Calculated properties

1. (11-20) Al<sub>2</sub>CO surface [P-6m2, No. 187], d<sub>slab</sub> = 8.6 Å: PBEsol ionization potential 5.18 eV
2. BiInSe<sub>3</sub> (bismuth indium selenide) [C2/m, No. 12]: PET-OMat-S+D3(BJ) (machine-learned potential) bulk modulus 36 GPa
3. (1 0 0) Al<sub>3</sub>P<sub>2</sub>As surface [Pmn2<sub>1</sub>, No. 31], d<sub>slab</sub> = 5.9 Å: r2SCAN+D3(BJ) (remark: doubtful: it includes the strain energy of another functional's geometry) surface energy 1.16 J/m²
4. ordered InSb<sub>0.5</sub>As<sub>0.25</sub>P<sub>0.25</sub> [P-42m, No. 111]: r2SCAN calculated band gap 0.00 eV
5. Li<sub>2</sub>MnFeV<sub>2</sub>O<sub>8</sub> [C2/m, No. 12]: r2SCAN net magnetic moment 0.64 μB per atom
6. (0 1 0) Ge<sub>2</sub>SiN<sub>4</sub> surface [P2<sub>1</sub>/m, No. 11], d<sub>slab</sub> = 4.6 Å: PBE calculated band gap 0.51 eV
7. Ti3MoAl8 [Amm2], neutral C interstitial, 36-atom cell, from the pure elements: PBEsol formation energy 0.24 eV
8. In2SbAs [I-42d]: RPBE+D3 density of states within about 0.4 eV of the Fermi level 0.437 states/eV per atom
9. 2H-WSe<sub>2</sub>: PBE0@PBE calculated widest gap near the Fermi level 1.988 eV, calculated gap between filled and empty levels 1.988 eV [experiment: band gap = 1.3 eV (2H, time-resolved ARPES)]
10. orthorhombic NiSi [Pnma, No. 62]: PBE formation energy -0.51 eV per atom [experiment: formation enthalpy = -83.9 kJ/mol (298 K)]
11. TaWS<sub>2</sub>Se<sub>2</sub> [P3m1, No. 156], P at the S position (next to 3 Ta), 1-in-8 replacement: LDA density of states within about 0.4 eV of the Fermi level 0.365 states/eV per atom
12. SeS [P2]: PBE+D3(BJ) (remark: doubtful) volume 24.1 Å³ per atom
13. Zr<sub>3</sub>WTiC<sub>5</sub> (zirconium tungsten titanium carbide) [R3m, No. 160]: r2SCAN density of states within about 0.4 eV of the Fermi level 0.223 states/eV per atom
14. Ga6P5As [Pmm2], neutral As-on-P antisite (site 2 of 3), 24-atom cell: PBE mean outward shift of the defect site's first shell of neighbours 0.064 Å, largest shift of a host atom 0.070 Å
15. Ge<sub>3</sub>Si<sub>2</sub>C<sub>3</sub> [P3m1, No. 156]: PW91 density of states within about 0.2 eV of the Fermi level 0.197 states/eV per atom
16. Cu<sub>2</sub>WS<sub>2</sub>Se<sub>2</sub> [Cmm2, No. 35], atomically thin sheet, layer count 1: HSE06 calculated smallest direct gap 2.585 eV
17. (1 1 0) ordered Sn<sub>0.5</sub>Si<sub>0.25</sub>Ge<sub>0.25</sub> surface [Imm2, No. 44], H-terminated 12.4 Å slab: WC ionization potential 4.54 eV
18. LaYScAlO6 [R3]: PBE volume 12.0 Å³ per atom
19. PbO (lead oxide) [Pmn2<sub>1</sub>, No. 31]: r2SCAN+rVV10 (remark: doubtful: it includes the strain energy of another functional's geometry) formation energy -1.27 eV per atom [experiment: PbO (litharge, P4/nmm): formation enthalpy = -219 kJ/mol (298 K)]
20. (10-10) wurtzite ZnSe surface [P6<sub>3</sub>mc, No. 186], d<sub>slab</sub> = 13.8 Å: LDA (remark: doubtful: it includes the strain energy of another functional's geometry) surface energy 0.47 J/m² [experiment: ZnSe (F-43m): surface energy = 0.6 J/m² ((110) face, fracture energy, fracture experiments)]
21. CdMnSSe [R3m, No. 160]: LDA (remark: not the ground state) largest spin moment on one atom 4.624 μB
22. ZrTiO4 [Pmc21], S substituting for O (next to 2 Zr), 1 in 16: PBE lattice constant a 3.887 Å, lattice constant b 9.404 Å, lattice constant c 6.025 Å, mean distance from the doped site to its 2 nearest neighbours 2.456 Å, change in volume per atom -3.321 %
23. NbS<sub>2</sub>Cl<sub>2</sub> [C2/m, No. 12], neutral S vacancy (site 1 of 2), relative to the pure elements, supercell of 30 atoms: PET-OMat-S+D3(BJ) (machine-learned potential) formation energy 1.18 eV
24. ZrSnS<sub>2</sub>Se<sub>2</sub> [P3m1, No. 156]: r2SCAN+D3(BJ) lattice constant a 3.735 Å, lattice constant c 12.08 Å